Computed values

inverse spinel copper ferrite (#74) by DFT-PBE => E_f -1.05 eV/atom [lab value: CuFe2O4 (phase not stated): formation enthalpy -230.69 kcal/mol (single crystal, 298 K)]
zirconium dodecaboride (ZrB12) (#225) by r²SCAN+rVV10 => E_f -0.23 eV/atom
Cs2Hg3I8 (#8) by r²SCAN+D4 => E_f -0.81 eV/atom
SbO2 (Pna21) by LAK => E_f -1.50 eV/atom [lab value: formation enthalpy -907.5 kJ/mol for Sb2O4, or -1.568 eV/atom (cervantite, 298.15 K)]
LiNbO3-type lithium tantalate by hybrid DFT (HSE06) => E_f -2.80 eV/atom [lab value: formation enthalpy -1419.2 kJ/mol (hexagonal, 298 K)]
B2 YMg (#221) by RPBE => E_f -0.11 eV/atom [lab value: formation enthalpy -25.3 kJ/mol (by calorimetry)]
half-Heusler ZrNiSn (F-43m) by revPBE+D3 => E_f -0.71 eV/atom
andradite garnet Ca3Fe2Si3O12 by B3LYP => E_f -2.90 eV/atom [lab value: formation enthalpy -5763.3 kJ/mol (andradite, 298 K, calorimetry and phase equilibria)]
CsTa3O6(SeO3)2 (#164) by DFT-PBEsol => E_f -2.20 eV/atom
BaLa2ZnO5 (#140) by DFT (LDA) => E_f -3.13 eV/atom
Ti5Ge3 (#193) by vdW-DF3-opt2 => E_f -0.72 eV/atom [lab value: formation enthalpy -558 kJ/mol (give or take 0.052, by the third law with an estimated entropy, at 298 K, by Knudsen effusion mass spectrometry)]
CaBi2 (#63) by AM05 => E_f -0.57 eV/atom
LiSrBO3 (#14) by DFT (r2SCAN) => E_f -2.85 eV/atom
Be4Si2O7(OH)2 (#36) by vdW-DF-cx => E_f -2.54 eV/atom
rock-salt strontium telluride (#225) by DFT-PBE => E_f -1.75 eV/atom
yttrium manganite (YMnO3) (#185) by r²SCAN+D3 => E_f -3.07 eV/atom